DFT results

| compound | space group | system | theory | remark | highest phonon wavenumber at q = 0 (without LO–TO splitting) [cm^-1] | lab value |
|---|---|---|---|---|---|---|
| Al2Cu | P-3m1 | +4.5% biaxial strain in the (11-20) plane, other dimensions held | EAM (force field) | doubtful: it relaxed to a cell whose proportions differ from the given one's by over 8%; without LO-TO splitting | 218 | - |
| trigonal ordered Si$_{0.5}$Ge$_{0.5}$ | P3m1, trigonal | uniaxially strained by -1.5% along [1$\bar{1}$00] | PET-OMAD-S (machine-learned potential) | without LO-TO splitting | 461 | Si0.5Ge0.5 (diamond-type random alloy, Fd-3m): highest zone-centre phonon = 490 cm⁻¹ (film, 300 K, Raman scattering) |